Computed values

Q: What does r²SCAN give for ZrCoGa (space group Imma)?
A: The largest atomic moment is 1.66 μB, the magnetisation is 0.00 T, the size of the spin polarisation at Fermi level is 0.00 % and the lead of parallel spins over the best other order is -17 meV per magnetic atom.

Q: What does r²SCAN give for Rb$_{16}$K$_7$CrRh$_8$Cl$_{48}$ (space group P1) (remark: the magnetic order is undecided)?
A: The largest atomic moment is 3.39 μB, the magnetisation is 0.01 T and the lead of parallel spins over the best other order is -3 meV per magnetic atom.

Q: What does r²SCAN give for Tb$_3$Co$_2$Ge$_4$ (space group C2/m) (remark: 4f moments left out)?
A: The largest atomic moment is 1.22 μB, the magnetisation is 0.00 T, the size of the spin polarisation at Fermi level is 0.00 % and the lead of parallel spins over the best other order is -24 meV per magnetic atom.

Task: estimate the r2SCAN+U result for Ba7Fe7F34 (space group C2/m) (remark: the magnetic order is undecided).
Answer: largest atomic moment 4.06 μB, magnetisation 0.10 T and lead of parallel spins over the best other order -28 meV per magnetic atom

Task: estimate the r2SCANh result for Sr$_{12}$HgCo$_5$Si$_{12}$O$_{42}$ (space group P1) (remark: the magnetic order is undecided).
Answer: largest atomic moment 2.50 μB, magnetisation 0.03 T and lead of parallel spins over the best other order -4 meV per magnetic atom

Q: What does r²SCAN give for Li$_4$Cu$_3$Mn$_5$O$_{16}$ (space group C2/m) (remark: the magnetic order is undecided)?
A: The largest atomic moment is 2.53 μB, the magnetisation is 0.43 T, the size of the spin polarisation at Fermi level is 100 % and the lead of parallel spins over the best other order is -50.7 meV per magnetic atom.

Task: estimate the r²SCAN result for Fe$_{48}$CuSn$_{15}$ (space group Fmm2).
Answer: largest atomic moment 2.83 μB, magnetisation 1.65 T, size of the spin polarisation at Fermi level 19 % and lead of parallel spins over the best other order 35 meV per magnetic atom

Q: What does r²SCAN give for La$_{31}$V (space group P4/mmm)?
A: The largest atomic moment is 3.49 μB, the magnetisation is 0.00 T, the size of the spin polarisation at Fermi level is 0.00 % and the lead of parallel spins over the best other order is -515 meV per magnetic atom.

Q: What does r²SCAN give for ZrAu (space group P4/mmm)?
A: The largest atomic moment is 0.39 μB, the magnetisation is 0.00 T, the size of the spin polarisation at Fermi level is 0.00 % and the lead of parallel spins over the best other order is -10 meV per magnetic atom.

Q: What does r2SCAN+U+rVV10 give for Mn3WO6 (space group R3)?
A: The largest atomic moment is 4.17 μB, the magnetisation is 0.51 T and the lead of parallel spins over the best other order is -35 meV per magnetic atom.
When it is measured, the ordered moment is 4.4 μB (Ni3TeO6-type, for Mn, 5 K, neutron powder diffraction).

Q: What does r²SCAN give for Fe2Pt3Al (space group C2/m)?
A: The largest atomic moment is 3.23 μB, the magnetisation is 0.96 T, the size of the spin polarisation at Fermi level is 38 % and the lead of parallel spins over the best other order is 39 meV per magnetic atom.

Q: What does r²SCAN give for YHf$_{15}$Ti$_{16}$Al$_{16}$ (space group P$\bar{3}$m1)?
A: The largest atomic moment is 0.54 μB, the magnetisation is 0.00 T, the size of the spin polarisation at Fermi level is 0.00 % and the lead of parallel spins over the best other order is -4 meV per magnetic atom.

Task: estimate the r²SCAN result for Ti$_2$NbC$_2$ (space group R$\bar{3}$m).
Answer: largest atomic moment 0.16 μB, magnetisation 0.13 T, size of the spin polarisation at Fermi level 1 % and lead of parallel spins over the best other order 11 meV per magnetic atom

Q: What does r²SCAN give for Mn$_{15}$Ni$_{16}$Zn (space group Fm$\bar{3}$m)?
A: The largest atomic moment is 3.76 μB, the magnetisation is 2.13 T, the size of the spin polarisation at Fermi level is 34 % and the lead of parallel spins over the best other order is 24 meV per magnetic atom.

Q: What does r²SCAN give for Ti$_{16}$Fe$_{15}$Ge (space group Fm$\bar{3}$m) (remark: the magnetic order is undecided)?
A: The largest atomic moment is 1.96 μB, the magnetisation is 0.19 T and the size of the spin polarisation at Fermi level is 9 %.

Task: estimate the r²SCAN result for Fe5Co (space group Cmmm).
Answer: largest atomic moment 2.89 μB, magnetisation 2.54 T, size of the spin polarisation at Fermi level 52 % and lead of parallel spins over the best other order 122 meV per magnetic atom